Calculated properties

r²SCAN gives the (100) surface of RuCoSi2 (P21) (13.8 Å film) a magnetic moment of 0.15 μB/atom.
r²SCAN predicts that tetragonal SrAu₂O₄ (I4₁/a, no. 88) has a lattice parameter a of 6.219 Å and a lattice parameter c of 10.21 Å. Measurements on it find a = 6.183, c = 10.17 Å (powder X-ray diffraction).
PBEsol gives cubic FeNiAl₂ (Fm3̄m, no. 225) a magnetic moment of 0.00 μB/atom.
PBE predicts that a neutral Si antisite on the Ge site (SiGe) (next to 1 Pb and 3 Si) in trigonal PbSiGe₂ (P3m1, no. 156) (32-atom cell) has a DOS within ~0.4 eV of EF of 0.174 states/eV per atom.
HSE06@PBE gives a (001) slab of wolframite InNbO₄ (10.4 Å film) a computed Eg of 4.31 eV.
PBEsol gives a (001) slab of orthorhombic Hf₂TiN₃ (Immm, no. 71) (14.0 Å film) a DOS within ~0.2 eV of EF of 0.507 states/eV per atom.
PBE predicts that a (010) slab of monoclinic Sb₄Se₃Te₃ (C2/m, no. 12) (4.1 Å film) has a surface energy of 0.11 J m-2.
HSE06@PBE gives a (001) slab of high-temperature clinoenstatite (MgSiO₃) (4.9 Å film) an E_vac − E_VBM of 7.09 eV.
PBEsol gives a (101̄0) slab of trigonal CrFeTe₂ (P3̄m1, no. 164) (13.9 Å film) an electron work function of 4.59 eV.
PET-MAD-S 1.6 (machine-learned potential) predicts that orthorhombic NbMo₅ (Cmmm, no. 65) has a polycrystalline shear modulus in the Voigt-Reuss-Hill approximation of 89.62 GPa and a Hill Young's modulus EH of 228.1 GPa.
MS2 gives a (100) slab of tetragonal CdZn₂S₂Se (I4̄m2, no. 119) (9.9 Å film) (remark: doubtful: it includes the strain energy of another functional's geometry) a surface energy of 0.43 J m-2.
PBE gives a two-dimensional structure of rhombohedral PbSiAs₂ (R3m, no. 160) (1 layer) a computed minimum direct band gap of 0.314 eV.
PET-OMat-S (machine-learned potential) predicts that hexagonal SrAgAs (P6₃/mmc, no. 194) has a volume per atom of 25.6 Å³ per atom. Experiment gives it a volume of 24.55 Å³/atom (diffraction).
HSE06@PBE predicts that a (112̄0) slab of wurtzite CdTe (P6₃mc, no. 186) (14.0 Å film) has a computed Eg of 1.91 eV. Experiment gives CdTe (P63mc) a band gap of 1.47 eV (film, UV-Vis absorption).
PBE gives a (001) slab of rock-salt LaS (8.7 Å film) a DOS within ~0.2 eV of EF of 0.387 states/eV per atom.
WC gives a two-dimensional structure of rhombohedral TaS₂ (R3̄m, no. 166) (5 layers) a DOS at EF of 0.465 states/eV per atom.
PBEsol predicts that cubic EuB₆ (Pm3̄m, no. 221) (remark: doubtful) has a DOS within ~0.4 eV of EF of 0.343 states/eV per atom and a spin polarization near the Fermi level of 83.49 %.
r²SCAN+D3(BJ) predicts that alpha-LiH₂N (I4̄, no. 82) has a computed largest Eg near the Fermi energy of 3.893 eV and a computed energy separation between the highest filled and lowest empty states of 3.893 eV.
r²SCAN predicts that orthorhombic YScAl₂N₄ (Pmmm, no. 47) has a mean separation ⟨d⟩ between aluminum and its 6 closest neighbors of 2.227 Å.
optB88-vdW gives neutral interstitial Fe (Feᵢ) in CdI2-type FeI₂ (24-atom cell, I-rich) (remark: doubtful: it includes the strain energy of another functional's geometry) an E_f of 3.19 eV.
r²SCAN+D3(BJ) predicts that a neutral vacant Ta site (VTa) in monoclinic BiTaS₄ (Cm, no. 8) (36-atom cell, from the pure elements) has an E_f of 5.01 eV.
PBE+D3(BJ) gives a S-for-Cl substitution (SCl) in monoclinic H₆AlO₄Cl (C2/c, no. 15) (1 in 4) a total spin magnetic moment of the cell of 1 μB and a max. atomic spin moment ms of 0.848 μB.
PET-MAD-S 1.6 (machine-learned potential) gives orthorhombic TaNb₃N₄ (Imm2, no. 44) a ΔEf of -1.32 eV/atom.
rSCAN predicts that an Al-for-Ni substitution (AlNi) in tetragonal FePt₂Ni (P4/mmm, no. 123) (25% Al) has a DOS within ~0.4 eV of EF of 0.750 states/eV per atom, a spin polarization near the Fermi level of -52.68 %, a total spin magnetic moment of the cell of 17.38 μB and a max. atomic spin moment ms of 3.261 μB.
WC predicts that Nb has a DOS within ~0.4 eV of EF of 1.370 states/eV per atom.
LDA predicts that a (112̄0) slab of trigonal MnHgSeTe (P3m1, no. 156) (4.4 Å film) (remark: not the ground state) has an E_vac − E_VBM of 5.08 eV.
LDA gives a (112̄0) slab of rhombohedral Al₂PAs (R3m, no. 160) (7.9 Å film) (remark: doubtful: it includes the strain energy of another functional's geometry) a surface energy of 1.02 J m-2.
PBEsol gives a two-dimensional structure of In₅GaTe₅Se an average nearest-neighbor distance ⟨dNN⟩ of 2.716 Å, a height difference Δz between the highest and lowest atoms of 5.662 Å, a lattice parameter a of 4.181 Å, a b-axis lattice constant of 21.71 Å, a mean separation ⟨d⟩ between selenium and its 3 closest neighbors of 2.598 Å and a mean separation ⟨d⟩ between tellurium and its 3 closest neighbors of 2.809 Å.
HSE06+D3(BJ) gives a sheet of Sb4TeS5 (remark: doubtful) an electron affinity χ of 4.01 eV.
PBE predicts that orthorhombic BaCa₂F₆ (Immm, no. 71) has a polycrystalline shear modulus in the Voigt-Reuss-Hill approximation of 26.71 GPa, a Hill Young's modulus EH of 70.76 GPa, a Poisson's ratio (Hill) of 0.325, a polycrystalline longitudinal sound velocity of 5.199 km s⁻¹ and a transverse wave speed cT in a polycrystalline solid of 2.650 km s⁻¹.
SevenNet-l3i5 (machine-learned potential) predicts that rhombohedral AlIn₃N₂P₂ (R3m, no. 160) has a ΔEf of -0.11 eV/atom.
HSE06 predicts that a (112̄0) slab of rhombohedral CdZnO₂ (R3m, no. 160) (6.9 Å film) has a computed Eg of 2.20 eV.